Computed values

Experimentally, Nb2O5 (C2/c) has a volume of 11.91 Å³/atom (diffraction). DFT-PBEsol gives niobia (I4/mmm, No. 139) a cell volume per atom of 19 Å3/atom.
In experiments on BaNbO3 (Pm-3m), the volume is 13.18 Å³/atom (diffraction). r²SCAN+rVV10 predicts that cubic perovskite BaNbO3 (Pm-3m) has a cell volume per atom of 14 Å3/atom.